First-principles data

Q: What does DFT (r2SCAN) give for cubic Al in Fm-3m, #225?
A: The cell volume per atom is 16 A^3/atom.
Experiment gives Al (Fm-3m) a volume of 16.41 Å³/atom (diffraction).

Task: estimate the MACE-MPA-0 (machine-learned potential) result for La3LuO6 in Cm.
Answer: cell volume per atom 16 A^3/atom

Q: What does PET-OMat-S (machine-learned potential) give for rhombohedral Li16Nb2N8O in R-3, #148 ((0001)-plane biaxial strain: +0.8%)?
A: The cell volume per atom is 10 A^3/atom.

Task: estimate the PET-OMAD-S+D3(BJ) (machine-learned potential) result for triclinic ordered Hf0.5Ti0.5Br2.5Cl1.5 in P1, #1 ((001)-plane biaxial strain: +1.5%).
Answer: cell volume per atom 27 A^3/atom

Q: What does PET-OMat-S (machine-learned potential) give for monoclinic ordered TiVSi1.5Ge0.5 in Pm, #6 (+2% uniaxial strain parallel to [010])?
A: The cell volume per atom is 14 A^3/atom.

Task: estimate the r2SCAN+rVV10 result for trigonal ordered Hf0.5Zr0.5S2 in P-3m1, #164 ((0001)-plane biaxial strain: +3%).
Answer: cell volume per atom 24 A^3/atom

Task: estimate the DFT-PBE result for orthorhombic ordered Cd0.25Zn0.75O in Amm2, #38.
Answer: cell volume per atom 13 A^3/atom

Q: What does PET-MAD-S 1.6 (machine-learned potential) give for rhombohedral La4Zr3O12 in R-3, #148 ((10-10)-plane biaxial strain: +0.8%)?
A: The cell volume per atom is 14 A^3/atom.